Calculated properties

BiIrWO6 [P312] by r2SCAN -> formation enthalpy -1.5 eV atom⁻¹
GaGe14VO32 [Cmmm] by r2SCAN+rVV10 -> formation enthalpy -1.9 eV atom⁻¹
LuCoGe3 [Cmmm] by r2SCAN -> formation enthalpy -0.4 eV atom⁻¹
LiPaN2 [Fm-3m] by r2SCAN+rVV10 -> formation enthalpy -1.4 eV atom⁻¹
β-lutetium borate by r2SCAN -> formation enthalpy -3.3 eV atom⁻¹
NaVN2 [Pna21] by r2SCAN -> formation enthalpy -0.9 eV atom⁻¹
ScZrSb [I4/mmm] by r2SCAN+rVV10 -> formation enthalpy -0.9 eV atom⁻¹
Mg3Cu2Sb3 [Imm2] by r2SCAN -> formation enthalpy -0.3 eV atom⁻¹
elpasolite Cs2NaLaCl6 [Fm-3m] by r2SCAN+rVV10 -> formation enthalpy -2.5 eV atom⁻¹ [measured: formation enthalpy -2391 kJ/mol, or -2.478 eV/atom (ideal cryolite (elpasolite), cubic, single crystal, 298 K, solution calorimetry with thermochemical cycle)]
CuAlTe2 (copper aluminum ditelluride) [P-42m] by r2SCAN+D4 -> formation enthalpy -0.3 eV atom⁻¹
ThCu2P2 [P-3m1] by r2SCAN -> formation enthalpy -0.9 eV atom⁻¹
LaIr3Al2 [P6/mmm] by r2SCAN -> formation enthalpy -0.9 eV atom⁻¹
PtIn [P6/mmm] by PBE -> formation enthalpy -0.5 eV atom⁻¹
Ba2MgSi2 [Cmcm] by r2SCAN -> formation enthalpy -0.5 eV atom⁻¹
Hf5Ir2Pt9 [C2/m] by r2SCAN -> formation enthalpy -1.0 eV atom⁻¹
MgIrP [Pnma] by r2SCAN -> formation enthalpy -0.7 eV atom⁻¹
Hf2Ni3Ge4 [Cmce] by r2SCAN -> formation enthalpy -0.5 eV atom⁻¹
Ba3Ir2Ga [P-31m] by r2SCAN -> formation enthalpy -0.4 eV atom⁻¹
LiRu2Ge2 [Amm2] by r2SCAN -> formation enthalpy -0.1 eV atom⁻¹
TbThAl4 [P6/mmm] by r2SCAN -> formation enthalpy -0.5 eV atom⁻¹
Ni4GeSi [P-62m] by r2SCAN -> formation enthalpy -0.4 eV atom⁻¹
Mo2ReSi6 [I4/mmm] by r2SCAN -> formation enthalpy -0.4 eV atom⁻¹
TiRuP [P-62m] by r2SCAN -> formation enthalpy -1.1 eV atom⁻¹
LaEuAsSe [P4/mmm] by r2SCAN+rVV10 -> formation enthalpy -2.1 eV atom⁻¹
Eu2BrClF2 [P4mm] by r2SCAN -> formation enthalpy -3.4 eV atom⁻¹
LaRuGe3 [I4mm] by r2SCAN+rVV10 -> formation enthalpy -0.7 eV atom⁻¹
CsAcMo2O8 [I4/m] by r2SCAN -> formation enthalpy -2.6 eV atom⁻¹
LiTiO(PO4) [Aem2] by r2SCAN -> formation enthalpy -2.8 eV atom⁻¹
A15 V3Si [Pm-3n] by r2SCAN -> formation enthalpy -0.5 eV atom⁻¹ [measured: formation enthalpy -150.7 kJ/mol (cubic)]
chalcopyrite copper aluminum diselenide by HSE06 -> formation enthalpy -0.8 eV atom⁻¹
FeBrCl [P2221] by r2SCAN+rVV10 -> formation enthalpy -0.9 eV atom⁻¹
CsCl-type neptunium monotelluride by r2SCAN+rVV10 -> formation enthalpy -1.2 eV atom⁻¹